DFT results

Measurements on K3Ag3As2 (R-3m) find a volume of 27.64 Å³/atom (diffraction). When K₃Ag₃As₂ (R3̄m) is calculated with hybrid DFT (HSE06), the volume is 28.5 Å³ per atom.
We ran hybrid DFT (HSE06) on a Mo atom occupying a W lattice site in TiWP₂ (P3̄m1) (1 of 9 replaced) and found that its density of states within about 0.4 eV of the Fermi level is 0.331 states/eV per atom.
We ran HSEsol on the (100) face of ScCo₄Sb₂ (P4₂/mnm) (10.9 Å thick film) (remark: doubtful: it includes the strain energy of another functional's geometry) and found that its surface energy is 1.17 J/m².
In experiments on undoped Sr2SnO4 (Cmce), the optical gap is 4.6 eV (roughly, at an unstated temperature, by optical absorption). When K substituting for Sr in Sr2SnO4 (P42/ncm) (1 in 8) is calculated with RS-DDH, the theoretical widest gap near the Fermi level is 4.170 eV, the net spin moment of the cell is 1 μB and the largest spin moment on one atom is 0.261 μB.
We ran hybrid DFT (HSE06) on the (100) face of PdGeBi (C2/m) (17.5 Å thick film) and found that its work function is 4.21 eV.
We ran hybrid DFT (HSE06) on MgBe₅NiO₈ (Immm) and found that its density is 4.010 g/cm³, its mean distance to the nearest neighbour is 1.832 Å, its lattice constant a is 5.251 Å, its lattice constant b is 5.362 Å, its lattice constant c is 7.532 Å and its mean distance from Mg to its 6 nearest neighbours is 1.958 Å.
We ran DFT (LDA) on Ca₃PBr₃ (Pm3̄m) and found that its formation energy is -2.03 eV per atom.
We ran DFT (PBEsol) on the (10-11) surface of ZrTi6Sb6 (P6/mmm) (8.6 Å film) and found that its surface energy is 1.29 J/m².